Simulation summary

compound  symmetry  theory  remark  formation energy from the elements [eV per atom]  experiment
Ir2ZnGe  No. 123  DFT (LDA)  -  -0.24  -
TaTi3C2N2  P-6m2  DFT (PBEsol)  -  -1.22  -
NaBr3  P-1  DFT (PBEsol)  doubtful: it relaxed to a cell whose proportions differ from the given one's by over 8%  -0.94  -
CaIn2Si2  No. 164  DFT (PBEsol)  -  -0.16  -
SrS3 (strontium trisulfide)  No. 113  WC  -  -1.10  -
TiCu2Ag  No. 99  DFT (LDA)  doubtful: it includes the strain energy of another functional's geometry  0.03  -
Pd5Ge7  No. 107  vdW-DF  doubtful: it includes the strain energy of another functional's geometry  -0.06  -
Mg2CdTe3  Cmc21  DFT (r2SCAN)  -  -0.89  -
La4SnPb3O4  I4mm  hybrid DFT (HSE06)  -  -2.24  -
SrSi2 (strontium disilicide)  No. 194  DFT (PBEsol)  -  -0.39  SrSi2 (I41/amd): formation enthalpy -120.9 kJ/mol (298 K, Knudsen effusion mass spectrometry and weight loss)
TaPt2SeS4Te  No. 8  r2SCAN+D3(BJ)  -  -0.59  -
SnCGeSi5  No. 25  DFT (r2SCAN)  -  0.29  -
ordered Ga0.625Sc0.375N  No. 156  DFT (PBEsol)  -  -0.97  -
FePt  Amm2  DFT (r2SCAN)  -  -0.24  FePt (P4/mmm): formation enthalpy -46 kJ/mol (high-temperature direct synthesis calorimetry)
MoSnPtS6  Cm  hybrid DFT (HSE06)  doubtful: it includes the strain energy of another functional's geometry  -0.38  -
In3AuAs4  I-42m  hybrid DFT (HSE06)  -  -0.10  -
ordered Ta1.5Nb2.5Pt  No. 38  DFT (LDA)  doubtful: it includes the strain energy of another functional's geometry  -0.21  -
ordered Cd0.5Hg0.5Se0.75Te0.25  No. 6  DFT (PBEsol)  -  -0.35  -
Rb2LiTeH  No. 123  PET-OMat-S (machine-learned potential)  -  -0.53  -
PtPdIn  C2/m  SG4  -  -0.47  -
TiTa2W3  No. 164  PET-OMat-S (machine-learned potential)  -  -0.05  -
MgHf3As4  No. 221  DFT (r2SCAN)  -  -1.01  -
TiRuRhSn  No. 216  revTPSS  -  -0.67  -
ordered Ta0.5Nb1.5BC  No. 8  DFT (PBEsol)  -  -0.41  -